BiTlNa2I3Br3 [P1, No. 1]; vdW-DF-C09 (remark: doubtful: it includes the strain energy of another functional's geometry); ΔE_f -1.26 eV atom⁻¹
IrTa [P4/mmm, No. 123]; r²SCAN; atomic volume 15.8 A^3/atom; vs experiment: IrTa (Pmma): volume = 15.47 Å³/atom (diffraction)
TiTaGe2Si2 [C2/m, No. 12]; AM05 (remark: doubtful: it includes the strain energy of another functional's geometry); ΔE_f -0.41 eV atom⁻¹
Sb4Se4TeS [P2/m, No. 10], -1% biaxial strain in the (001) plane; HSE06+D3(BJ); calculated smallest direct gap 0.157 eV; energy relative to the unstrained structure 1.626 meV/atom; half-trace of the in-plane stress tensor (compression negative) -1.022 GPa